DFT results

- InBN2 in P-4m2, +1.5% uniaxial strain along [001]: mBEEF mean atomic volume 10 Å^3/atom
- MnAgZnIn in P4mm, -2.25% uniaxial strain along [110], other dimensions held: DFT-LDA (remark: doubtful) electronic DOS in a window of about ±0.2 eV centered on the Fermi energy 0.489 states/eV per atom, spin polarization around the Fermi energy -40.79 %
- titanium nitride Ti6N in P-31m, +1.5% biaxial strain in the (0001) plane, other dimensions held: DFT-LDA electronic DOS in a window of about ±0.2 eV centered on the Fermi energy 0.968 states/eV per atom
- IrAu3 in Pm-3m: WC formation energy 0.4 eV/atom
- tin diselenide in R-3m: rVV10 ρ 5.559 g/cm^3, average nearest-neighbor distance 2.780 Å, lattice parameter a 3.925 Å, lattice parameter c 18.58 Å, avg. NN distance at the Sn site (6 neighbors) 2.780 Å; vs measured: SnSe2 (trigonal, P-3m1): density 6.01 g/cm³
- intermetallic TiTaMnNi in F-43m: MACE-MPA-0 (machine-learned potential) formation energy -0.3 eV/atom
- cesium sodium telluride Cs3NaTe in Pm-3m: PET-MAD-S 1.6 (machine-learned potential) bulk modulus K 8 GPa
- intermetallic ZrZnGa2 in P4/mmm: BEEF-vdW lowest zone-center optical phonon frequency (negative if imaginary) 118.7 1/cm
- SnSi3 in P-3m1: HSE06 hybrid DFT calculated smallest direct gap 0.626 eV
- CuAl2-type Zr2Ni, +2.25% uniaxial strain along [110]: DFT (PBEsol) electronic DOS in a window of about ±0.2 eV centered on the Fermi energy 1.024 states/eV per atom, strain-induced change in total energy 1.020 meV per atom, uniaxial tensile stress (negative in compression) 0.930 GPa
- magnesium mercury oxide Mg5HgO6 in P2/m: DFT (PBEsol) mean atomic volume 10 Å^3/atom
- La2Ag2ZnHgGa4 in C222: DFT (PBEsol) electronic DOS in a window of about ±0.2 eV centered on the Fermi energy 0.375 states/eV per atom
- gallium aluminum nitride Ga5Al3N8 in P3m1: DFT (PBEsol) mean atomic volume 11 Å^3/atom
- high-temperature hexagonal barium aluminate, +3.6% shear strain between [1-100] and [0001]: DFT (PBEsol) strain-induced change in total energy 0.634 meV per atom, τ 0.588 GPa
- cesium hexafluoroosmate(V) in R-3: AM05 highest spin moment of any atom 2.165 μ_B
- CuSiAsSe in R3m: r2SCAN meta-GGA (remark: without LO-TO splitting) highest Γ-point phonon frequency 455 1/cm
- sodium scandium copper chloride NaScCu2Cl6 in R-3: HSE06 hybrid DFT mean atomic volume 24 Å^3/atom
- RbCO3 in R-3c, on the lattice of CsCO3: TM calculated VBM–CBM gap 0.0 eV
- niobium zirconium carbide NbZrC in P3m1: PET-MAD-S 1.6 (machine-learned potential) (remark: doubtful: the cell is unstable against strain in DFT) elastic modulus C11 272.4 GPa, elastic modulus C12 87.35 GPa, elastic modulus C13 73.35 GPa, elastic modulus C33 258.6 GPa, elastic modulus C44 -72.12 GPa
- Pb3S2Se in I4/mmm, at 2 GPa: HSE06 hybrid DFT mean atomic volume 27 Å^3/atom
- francium cesium lead fluoride FrCsPb2F6 in Fm-3m, -1.6% biaxial strain in the (111) plane: PET-MAD-S 1.6 (machine-learned potential) mean atomic volume 22 Å^3/atom
- rock-salt indium arsenide, -1% biaxial strain in the (001) plane: DFT (PBEsol) lowest zone-center optical phonon frequency (negative if imaginary) 113.0 1/cm
- NaAlI4 in I-4: HSE06 hybrid DFT calculated VBM–CBM gap 4.8 eV
- B2 CoZr: RPA@PBEsol (remark: not the ground state; doubtful: it includes the strain energy of another functional's geometry) formation energy -0.2 eV/atom; vs measured: formation enthalpy -71.6 kJ/mol (298 K, direct synthesis calorimetry)